Simulation summary

Ru2SrSiGe in No. 107 / HISS / volume per atom: 18.6 Å^3/atom
In2Cu2Ni3Co in No. 69 / r2SCAN / magnetization M: 0.19 μB/atom
V2NbTaC2 in No. 156 / MACE-MPA-0 (machine-learned potential) / ΔHf: -0.51 eV atom⁻¹
Ag2BaSiTe3Se in No. 8 / r2SCAN (remark: doubtful) / direction-averaged optical dielectric constant: 7.653 / direction-averaged n(0): 2.767
AlLi2 in No. 65 / PET-OMAD-S (machine-learned potential) / frequency of the lowest Γ-point optical mode (negative values denote imaginary frequencies): 119.1 cm-1
La2Ge2S in No. 166 / r2SCAN+SOC / volume per atom: 24.8 Å^3/atom
InTa3 in No. 123 / PBEsol / elastic stiffness coefficient c13: 126.9 GPa / elastic stiffness coefficient c33: 215.9 GPa / elastic stiffness coefficient c44: 103.5 GPa / VRH Poisson's ratio: 0.296 / isotropic aggregate VP: 4.306 km/s / S-wave velocity of the polycrystalline material: 2.316 km/s
mazorite (Ba3P2O8), strained +4.5% in shear between [1-100] and [11-20] / r2SCAN (remark: without LO-TO splitting) / highest optical phonon frequency at Γ: 1046 cm-1 [expt.: unstrained Ba3P2O8 (R-3m): highest zone-centre phonon = 1043 cm⁻¹ (powder, Raman)]
LaH2Br in R-3m, at 3 GPa / r2SCAN+D3(BJ) / frequency of the lowest Γ-point optical mode (negative values denote imaginary frequencies): 48.46 cm-1
1T-HfSe2 in No. 164 / rev-vdW-DF2 (remark: without LO-TO splitting) / highest optical phonon frequency at Γ: 215 cm-1
TiZrS4 in No. 164 / HSE06+D3(BJ) / calculated band gap Eg: 1.04 eV
In4PTe3 in No. 221 / SCAN / DOS near EF (about ±0.4 eV): 0.310 states/eV per atom
NbMnFe in Imma / HSE06 / bulk modulus K: 257 GPa
Zr2Hf2As in No. 164 / HSE06 / volume per atom: 22.3 Å^3/atom
AlIn4AgSe8 in No. 111 / optPBE-vdW / frequency of the lowest Γ-point optical mode (negative values denote imaginary frequencies): 33.25 cm-1
ZnCd3S2Te2 in No. 160 / HSE06 / calculated band gap Eg: 0.94 eV
WSc6O12 in No. 148, using the Ti6WO12 cell parameters / HSE06+BSE / binding energy of the lowest Q = 0 exciton: 0.778 eV / first bright exciton energy EX: 4.168 eV / n at 589 nm including e–h interaction: 2.329
YZn3 in No. 221 / r2SCAN / calculated band gap Eg: 0.00 eV
CaCsAs in No. 129 / BEEF-vdW / elastic stiffness coefficient c33: 25.75 GPa / elastic stiffness coefficient c44: 6.25 GPa / VRH Poisson's ratio: 0.262 / isotropic aggregate VP: 2.999 km/s / S-wave velocity of the polycrystalline material: 1.704 km/s / Debye temperature (elastic): 166.8 K
La2Rh2Sb in Immm / PET-OMat-S (machine-learned potential) / bulk modulus K: 88 GPa
MoTi4 in No. 87 / PBEsol / volume per atom: 16.2 Å^3/atom
SnCoSm3 in No. 221, using the La3CoSn cell parameters / PET-OMat-S (machine-learned potential) (remark: without LO-TO splitting) / highest optical phonon frequency at Γ: 142 cm-1
LiCa2NSe in P4/mmm / r2SCAN / volume per atom: 18.5 Å^3/atom
SnHgAg2S2TeSe in No. 8 / optPBE-vdW / volume per atom: 28.9 Å^3/atom
In3PO7 in No. 160 / PET-OMat-S (machine-learned potential) / bulk modulus K: 107 GPa
WSnSrO6 in No. 149 / vdW-DF2 / ΔHf: -2.52 eV atom⁻¹
Al2Cu2Te3S in No. 5 / PBEsol / ΔHf: -0.40 eV atom⁻¹
15R-ZnS, biaxial ε∥ = +4.5%, (0001) plane / r2SCAN / volume per atom: 20.8 Å^3/atom [expt.: unstrained ZnS (15-layer polytype, R3m): volume = 19.85 Å³/atom (diffraction)]
ZnAg3 in Pm-3m / LDA / volume per atom: 15.4 Å^3/atom
Al3P2As in No. 156, +1.5% uniaxial strain parallel to [1-100] / PBEsol+D3 / calculated lowest direct bandgap: 2.216 eV
MgCd5Te6 in C222, +4.5% shear strain between [010] and [001] / PBEsol / strain energy: 4.094 meV atom⁻¹ / shear stress: 0.858 GPa
Cr3V2 in No. 139 / MACE-MPA-0 (machine-learned potential) / frequency of the lowest Γ-point optical mode (negative values denote imaginary frequencies): 135.8 cm-1